Computed values

crystal & symmetry & case & method & remark & result & observed \\
\hline
WMo2Si6 & C222, #21 & neutral Si vacancy (V_Si) (next to 4 Mo, 5 Si and 1 W), 36 atoms per supercell & DFT (PBEsol) & - & calculated occupied-unoccupied gap 0.000 eV & - \\
GaAlNP & P3m1, #156 & - & PET-MAD-S 1.6 (machine-learned potential) & - & heat of formation -0.56 eV/atom & - \\
CoPdNi & I4mm & - & EAM (force field) & without LO-TO splitting & ω_max(Γ) 255 cm^-1 & - \\
(10-10) HfTi2N3 surface & P-3m1, #164 & slab thickness = 8.0 Å & DFT (PBE) & - & WF 4.07 eV & - \\
B2 FeRh & - & - & DFT (PBEsol) & - & net magnetic moment μ 2.11 Bohr magnetons per atom & saturation moment per atom 1.85 μB (CsCl-type, polycrystal, 52.0 at.% Rh; high-temperature ferromagnetic phase, extrapolated to 0 K, magnetization) \\
Sc2YGaN4 & Pmmm, #47 & Si incorporated on the N sublattice (Si_N) (next to 2 Ga, 2 Sc and 2 Y), on 1 of 16 sublattice sites & DFT (PBEsol) & doubtful & net μ_spin per cell 0.343 Bohr magnetons; maximum site-projected spin moment 0.032 Bohr magnetons & - \\
Cd2HgZn2SeS4 & Cm, #8 & - & DFT (PBE) & - & heat of formation -0.57 eV/atom & - \\
CsK & Pm-3m & - & WC & doubtful: the pseudopotential, basis or grid may have caused an error & volume 72.6 Å3/atom & - \\
CeAgZnAs2 & P3m1 & (11-20) surface, 6.5 Å film & DFT (PBE) & - & surface energy 0.71 J/m^2 & - \\
Mn2SeTe & R3m & (11-20) surface, 6.3 Å film & DFT (PBEsol) & not the ground state & net magnetic moment μ 2.33 Bohr magnetons per atom & - \\
(110) AgSn2 surface & I4/mmm, #139 & slab thickness = 6.8 Å & DFT (PBEsol) & - & WF 4.37 eV & - \\
(100) tetragonal MgH2 surface & - & slab thickness = 6.7 Å & r²SCAN+D3(BJ)-ATM & - & electron affinity (EA) 2.39 eV & - \\
ordered GaTe0.5Se0.5 & R3m, #160 & nanosheet, layer count 1 & PBE+D3(BJ) & - & cleaving energy 0.31 J/m^2 & - \\
Pd6Si2Ge & P3, #143 & neutral Pd vacancy (V_Pd) (4-fold site), 27 atoms per supercell & DFT (r2SCAN) & - & DOS near E_F (about ±0.4 eV) 0.220 states/eV per atom & - \\
(100) PtNiAl2 surface & Pmn21, #31 & slab thickness = 4.1 Å & DFT (PBE) & - & WF 4.70 eV & - \\
B2 CoSi & - & - & DFT (r2SCAN) & doubtful: the average over energy may be far from the value at the Fermi level itself, and can even change the other way & DOS near E_F (about ±0.4 eV) 0.300 states/eV per atom; degree of spin polarisation around E_F -34.84 % & - \\
MgO & Fm-3m & (110) surface, 10.5 Å film & r²SCAN+D4 & - & calculated minimum vertical band gap 2.697 eV & bulk MgO (Fm-3m): band gap 7.7 eV (direct, optical) \\
ordered ZrS1.5Se0.5 & P-3m1, #164 & neutral S vacancy (V_S) (site 2 of 3), 36 atoms per supercell & PBE+D3(BJ) & doubtful: the moment doesn't fit the electron count, so bands are partly filled on this k-mesh & calculated occupied-unoccupied gap 0.000 eV & - \\
RuCoIrNiSi8 & P2/m & - & PET-OMat-S (machine-learned potential) & - & θ_D from the mean sound velocity 344.3 K & - \\
(100) LaBiOSe2 surface & P4/nmm, #129 & slab thickness = 8.2 Å & revPBE & doubtful: it includes the strain energy of another functional's geometry & surface energy 0.29 J/m^2 & - \\
(100) D022 TiAl3 surface & - & slab thickness = 9.5 Å & DFT (r2SCAN) & - & DOS near E_F (about ±0.2 eV) 0.634 states/eV per atom & - \\
(111) LaB6 surface & Pm-3m, #221 & slab thickness = 9.5 Å & DFT (PBEsol) & - & WF 4.15 eV & work function 2.9 eV (single crystal, (111) face, thermionic and retarding methods) \\
Fe3Ni2 & C2/m & - & EAM (force field) & - & modulus of rigidity (Hill average) 50.37 GPa; Young's modulus (Voigt–Reuss–Hill average) 135.6 GPa; Poisson's ratio (Voigt–Reuss–Hill average) 0.346; speed of sound (longitudinal, polycrystalline) 5.118 km/s; transverse acoustic velocity v_T in polycrystalline form 2.485 km/s; θ_D from the mean sound velocity 367.2 K & Fe0.60Ni0.40 (alloy, Fm-3m): shear modulus 72 GPa (paramagnetic-state modulus) \\
rock-salt PbSe & Fm-3m & - & GFN1-xTB (tight binding) & - & volume 26.0 Å3/atom & volume 28.71 Å³/atom (diffraction) \\
MgLa2TiO6 & P21/c & (010) surface, 8.4 Å film & DFT (PBE) & doubtful: it includes the strain energy of another functional's geometry & surface energy 1.05 J/m^2 & - \\
(100) BaMg2Pb2 surface & P4/nmm, #129 & slab thickness = 9.9 Å & DFT (PBE) & doubtful: it includes the strain energy of another functional's geometry & surface energy 0.50 J/m^2 & - \\
Ge3Sb2Se6 & Cm, #8 & - & r²SCAN+rVV10 & - & a-axis lattice constant 6.787 Å; unit-cell edge length b 3.919 Å; lattice constant c 20.73 Å & - \\
Cd3Se2Te & Cmc21, #36 & neutral Te vacancy (V_Te), pure-element reservoirs, 36-atom supercell & DFT-LDA & doubtful: it includes the strain energy of another functional's geometry & formation energy E_f 3.35 eV & - \\
Pb2SnS2Se & P3m1, #156 & - & DFT (PBE) & - & volume 27.3 Å3/atom & - \\
Zn2SSe & P3m1 & Cl substituting for Se (site 3 of 3), 16.7% Cl & DFT (PBE) & - & a-axis lattice constant 3.943 Å; lattice constant c 19.80 Å; mean distance between the dopant and its 4 nearest neighbours 2.693 Å; relative change in volume per atom 1.619 % & - \\
TiMoS3Te & P3m1, #156 & neutral S vacancy (V_S) (site 2 of 3), 24 atoms per supercell & PBE+D3(BJ) & - & DOS near E_F (about ±0.4 eV) 0.327 states/eV per atom; maximum site-projected spin moment 0.000 Bohr magnetons & - \\
W2HfMoSe8 & P1, #1 & - & vdW-DF2 & - & heat of formation -0.61 eV/atom & - \\